Compound; Symmetry; System; Method; Remark; Result; observed
rokühnite (H₄FeO₂Cl₂); -; -; PBEsol+U; -; maximum atom-resolved spin moment 3.774 μB; -
FeZnTe₂; P4̄m2; +2.4% biaxial strain in the (001) plane; rev-vdW-DF2; -; "maximum atom-resolved spin moment 2.765 μB; strain energy 3.784 meV atom⁻¹; mean in-plane stress σ∥ (positive = tensile) 1.009 GPa"; -
GdCo₄Sn₄Ge₂; Fmm2; -; PBE+U; -; maximum atom-resolved spin moment 6.920 μB; -
GdZnAs; P21/m; -; PBE+U; -; maximum atom-resolved spin moment 6.970 μB; -
LiCuVO4; Imma; -1.5% biaxial strain in the (010) plane; DFT-LDA; doubtful: the cell isn't fully relaxed; "maximum atom-resolved spin moment 0.000 μB; strain energy 1.954 meV atom⁻¹; mean in-plane stress σ∥ (positive = tensile) -2.809 GPa"; unstrained LiCuVO4 (orthorhombically distorted inverse spinel, Imma): ordered moment = 0.31 μB (single crystal, for Cu, elastic neutron diffraction)
TaTiV2O8; Cm; -; DFT (PBEsol); -; maximum atom-resolved spin moment 1.006 μB; -
LaFe₃B₄O₁₂; R32; -0.75% biaxial strain in the (0001) plane; PBEsol+U; not the ground state; maximum atom-resolved spin moment 4.250 μB; -
InVO₂; Fd3̄m; -; DFT (r2SCAN); -; maximum atom-resolved spin moment 2.000 μB; -
La3FeAl2O9; P4/mmm; -; DFT (PBEsol); doubtful; maximum atom-resolved spin moment 2.084 μB; -
CoNiTi₂O₆; R3; -; HSE03; not the ground state; maximum atom-resolved spin moment 2.581 μB; -
Sr₂TiMnO₆; P4/mmm; -; DFT (PBE); not the ground state; maximum atom-resolved spin moment 2.455 μB; -
VSTe; -; nanosheet; hybrid DFT (HSE06); -; maximum atom-resolved spin moment 1.177 μB; -
Sr₂NiTeO₆; I4/m; -; DFT (PBEsol); not the ground state; maximum atom-resolved spin moment 1.523 μB; -
NiTa2O6; P42/mnm; spins alternating (001) planes; PBEsol+U; -; "maximum atom-resolved spin moment 1.714 μB; energy with respect to the ferromagnetically initialized state -0.19 meV per Ni atom"; NiTa2O6 (tri-rutile, P42/mnm): ordered moment = 1.93 μB (for Ni, 2 K, neutron powder diffraction)
Cr₃MnP₄O₁₆; Pm; -; PBE+U; -; maximum atom-resolved spin moment 3.910 μB; -
LiMn₃Ni₄O₁₂; Im3̄; -; DFT (r2SCAN); -; maximum atom-resolved spin moment 3.700 μB; -